Within r²SCAN, CdHgSeTe (Pm, No. 6) (ε = +1.6% along [001], all other strain components zero) (remark: doubtful: the gap is so narrow that the bands may be crossed or inverted) is found to have a computed band gap of 0.1 eV.

Within r²SCAN, KLi2P (Pmmn) is found to have a computed band gap of 1.5 eV.

NiVP₂ (P6₃/mmc, No. 194) was studied in SevenNet-l3i5 (machine-learned potential), where its K0 equals 201 GPa.

CdHgZn5O7 (R3m) was studied in GGA-PBEsol, where its formation energy equals -1.2 eV atom⁻¹.

Ti₄ZnC₂Sb (P6̄m2, No. 187) was studied in GGA-PBEsol, where its C33 equals 235.4 GPa, its C44 equals 74.81 GPa, its Poisson's ratio (Voigt–Reuss–Hill average) equals 0.257, its aggregate compressional wave velocity VP equals 6.401 km s⁻¹, its aggregate shear-wave velocity VS equals 3.661 km s⁻¹ and its Debye temperature ΘD from the average sound velocity equals 502.8 K.

Within mBEEF, rubidium aluminate (I4̄2d, No. 122) is found to have a conduction-band effective mass of 0.42 m0.

Within r²SCAN, SrRuGa₃ (I4mm, No. 107) is found to have an electrical resistivity at 300 K of 39 μΩ-cm.

NiBiSe (Pmn2₁, No. 31) was studied in GGA-PBEsol, where its electronic density of states near the Fermi level (within about 0.4 eV) equals 0.543 states/eV per atom, its shear modulus (VRH average) equals 37.79 GPa, its polycrystalline Young's modulus (Hill) equals 100.3 GPa, its Poisson's ratio (Voigt–Reuss–Hill average) equals 0.327, its aggregate compressional wave velocity VP equals 3.923 km s⁻¹ and its aggregate shear-wave velocity VS equals 1.990 km s⁻¹.

Ca₂N₂F (C2/c, No. 15) (under biaxial strain of +2% in the (001) plane) was studied in HSE, where its cell volume per atom equals 15 Å3/atom.

α-zinc diphosphide (applied [001]–[100] shear of +4.5%) was studied in DD-r2SCANH, where its computed minimum vertical band gap equals 2.346 eV. As measured, unstrained ZnP2 (P43212) has a smallest direct gap of 2.46 eV (at an unstated temperature).

Within DFT-LDA, scheelite-type strontium molybdate (I4₁/a, No. 88) is found to have a computed band gap of 3.7 eV.

Zn₄Sn₂TeSe₅ (C2/m, No. 12) was studied in GGA-PBEsol, where its K0 equals 67 GPa.